With HSE06@PBE, we obtain for Ca2ZnO3 [Immm] a calculated band gap of 4.20 eV.
With PET-OMAD-S (machine-learned potential), we obtain for In2Al2AsSb3 [Pmm2] a shear modulus (Hill average) of 23.74 GPa, a Young's modulus (Hill average) of 61.24 GPa, a Poisson's ratio (Hill average) of 0.290, a Vickers hardness (empirical estimate) of 3.585 GPa, a longitudinal speed of sound in a polycrystal of 4.004 km/s and a transverse speed of sound in a polycrystal of 2.179 km/s.
Calculations on YPdScO4 [I4mm, #107] with MACE-MPA-0 (machine-learned potential) yield a formation energy of -2.59 eV per atom.
With DFT-r2SCAN, we obtain for SrSc2TiO6 [R32, #155] a volume of 12.7 Å³ per atom.
With DFT-PBEsol, we obtain for MgHgZn3S5 [R3m, #160] an electron effective mass of 0.15 electron masses.
Calculations on Mo3ReS8 [P-6m2] (-1.2% biaxial strain in the (0001) plane) with PBE+D3(BJ) yield a density of states within about 0.4 eV of the Fermi level of 0.238 states/eV per atom, an energy relative to the unstrained cell of 3.282 meV/atom and a mean in-plane stress, positive in tension of -2.592 GPa.
With MACE-MPA-0 (machine-learned potential), we obtain for ScIn2GaO6 [R3, #146] a formation energy of -2.24 eV per atom.
With DFT-PBEsol, we obtain for CuAlSi2O6 [C2/c, #15] a formation energy of -2.51 eV per atom.
Calculations on Ru4GeSi3 [R3] (+3.6% biaxial strain in the (11-20) plane, other dimensions held) with r2SCAN0 (remark: doubtful: the step to a band edge, which was taken from another method's bands, may not hold here) yield a calculated band gap of 1.34 eV.
Calculations on ScAl3N4 [P-43m, #215] (same cell size and shape as GaAl3N4) with DFT-HSE06 yield a calculated band gap of 4.56 eV.
Calculations on Ag2IBr [Imma, #74] with DFT-PBE yield an energy relative to the P4/nmm order of -0.807 meV/atom.
With DFT-PBE, we obtain for Zr4Al2CN [P-3m1, #164] a volume of 16.9 Å³ per atom.
Calculations on Ga3NAs2 [P3m1, #156] with DFT (LDA) yield a density of states within about 0.2 eV of the Fermi level of 0.097 states/eV per atom, a shear modulus (Hill average) of 41.77 GPa, a Young's modulus (Hill average) of 108.2 GPa, an elastic constant C11 of 138.0 GPa, an elastic constant C12 of 65.47 GPa and an elastic constant C13 of 49.78 GPa.
With PBE0@PBE, we obtain for Si2GeO6 [C222] (-2.4% biaxial strain in the (001) plane) a calculated smallest direct gap of 7.330 eV.
With EAM (force field), we obtain for A15 Ta3Au ((001) biaxial strain, ε = +1.5%) a volume of 19.3 Å³ per atom. When unstrained Ta3Au (Pm-3n) is measured, the volume is 17.78 Å³/atom (diffraction).
Calculations on GeBiSbTe4 [R-3m, #166] ([1-100] axis strained by +2%, remaining dimensions unchanged) with DFT (LDA) yield an electron effective mass of 0.13 electron masses.